HSE06 gives Ba3Sc4O9 (space group R-3) a calculated smallest direct gap of 5.377 eV.
MS2 predicts that ScSH (space group P-6m2) has a calculated band gap of 1.40 eV.
r2SCANh gives SnSe2O6 (space group P21/c) (+1.2% biaxial strain in the (100) plane) a calculated band gap of 4.78 eV.
r2SCAN+rVV10+SOC predicts that Sr2Zn2BiSbF2 (space group P4mm) has a volume of 21.9 Å³/atom.
r2SCAN predicts that Ba4Hf3O10 (space group I4/mmm) (+1.5% shear, axes [100] and [001]) has an energy relative to the unstrained cell of 0.696 meV/atom and a shear stress of 0.960 GPa.
PBEsol gives Ba2BN2H (space group R-3m) (remark: without LO-TO splitting) a top optical phonon of 1726 cm-1.
r2SCAN+D3(BJ) predicts that KMgZnBO3Br2 (space group R3) (remark: doubtful: it includes the strain energy of another functional's geometry) has an energy of mixing from KZn2BO3Br2 and KMg2BO3Br2 in the R32 structure of -1.355 meV/atom.
r2SCAN gives Zr2Mo3Al (space group R-3m) (on the lattice of Zr2V3Al) a calculated band gap of 0.00 eV.
r2SCAN predicts that CdGaSbTe (space group R3m) ((0001)-plane biaxial strain: +0.75%) has an energy relative to the unstrained cell of 1.004 meV/atom and a mean in-plane stress, positive in tension of 0.666 GPa.
r2SCAN+D3(BJ)-ATM predicts that ZrWSn2Se8 (space group C2/m) has a density of states within about 0.4 eV of the Fermi level of 0.417 states/eV per atom.
r2SCAN predicts that alpha-hafnium metal (ε_biax = +1% in the (10-10) plane, all other strains zero) has a lowest optical phonon at the zone centre (negative if imaginary) of 83.76 cm⁻¹, an electron-phonon coupling constant λ of 0.388 and an electrons' mean free path at 300 K of 5.333 nm. Experimentally, unstrained Hf (P63/mmc) has an electron–phonon coupling constant of 0.34 (by McMillan's formula).
PBEsol predicts that Y2BiO2 (space group I4/mmm) (+3% uniaxial strain along [100]) has a lowest optical phonon at the zone centre (negative if imaginary) of 59.39 cm⁻¹.
PBEsol gives W4Rh (space group I4/m) an elastic constant C33 of 401.1 GPa, an elastic constant C44 of 124.4 GPa, a Drude plasma energy (mean over directions) of 5.066 eV, a Drude plasma energy (in the basal plane) of 4.995 eV, a Drude plasma energy (along c) of 5.205 eV and a resistivity times mean free path, ρλ (mean over directions) of 8.257 10⁻¹⁶ Ω m².
MACE-MPA-0 (machine-learned potential) predicts that Sr2TiZrO6 (space group C2/m) has a bulk modulus of 158 GPa.
MACE-MPA-0+D3(BJ) (machine-learned potential) gives InGa5P6 (space group P3m1) an elastic constant C44 of 31.35 GPa, a Poisson's ratio (Hill average) of 0.297, a Vickers hardness (empirical estimate) of 5.733 GPa, a longitudinal speed of sound in a polycrystal of 5.580 km/s, a transverse speed of sound in a polycrystal of 2.997 km/s and an elastic Debye temperature of 359.7 K.
PBEsol gives Er2PdAg (space group P4/mmm) a net moment of 1.24 μB/atom.
r2SCAN predicts that Mn2PtGe (space group P4/mmm) has a net moment of 1.97 μB/atom.
r2SCAN predicts that ZrAuAl (space group P6_3mc) has a calculated band gap of 0.00 eV.
PBEsol predicts that wurtzite indium monophosphide (uniaxial strain ∥ [11-20]: -0.8%) (remark: without LO-TO splitting) has a top optical phonon of 328 cm-1. Experimentally, unstrained InP (zinc blende, F-43m) has a highest zone-centre phonon of 305 cm⁻¹ (single crystal, 300 K, Raman scattering).
r2SCAN predicts that Cd2Zn4SeS5 (space group P1) (uniaxial strain ∥ [001]: +3%) has a static permittivity of 9.2.
r2SCAN+D4 gives InGaS2 (space group Pmn2_1) (uniaxial strain ∥ [010]: -2.4%) a volume of 22.2 Å³/atom.
PBEsol predicts that V2PdN (space group P6_3/mmc) (lattice parameters set to Ti2PdN values) has a density of states within about 0.2 eV of the Fermi level of 0.707 states/eV per atom.
PET-OMat-S (machine-learned potential) predicts that Co4CdInGe4 (space group C2/m) has an elastic Debye temperature of 267.8 K.
AM05+SOC gives PtRu3 (space group Pm-3m) (on the lattice of PtCu3) a density of states within about 0.2 eV of the Fermi level of 0.835 states/eV per atom and a mean Fermi velocity of 6.936 10⁵ m/s.
SCAN0 gives cesium bisulfide (CsHS) (space group I4/m) a calculated band gap of 5.53 eV.
r2SCAN gives B7N4P3 (space group I-4m2) (remark: doubtful) a mean electron mass of 0.77 m_e.
PET-OMAD-S (machine-learned potential) predicts that Ge2CdS2Te (space group P3m1) has an elastic constant C11 of 96.88 GPa, an elastic constant C12 of 45.20 GPa, an elastic constant C13 of 38.12 GPa, an elastic constant C33 of 70.56 GPa and an elastic constant C44 of -3.49 GPa.
PET-OMat-S (machine-learned potential) gives CsCuS (space group Cmcm) (uniaxial strain ∥ [010]: -1.2%) a volume of 34.4 Å³/atom.
HSE06 predicts that TiWC (space group Cm) has a calculated band gap of 0.00 eV.
SevenNet-0 (machine-learned potential) predicts that TaAsO5 (space group P4/n) has a bulk modulus of 67 GPa.
MACE-MPA-0 (machine-learned potential) predicts that InCuOS (space group R-3m) has an energy of formation of -0.82 eV/atom.
MACE-MPA-0 (machine-learned potential) predicts that MgPt3In2 (space group P-3m1) (remark: without LO-TO splitting) has a top optical phonon of 235 cm-1.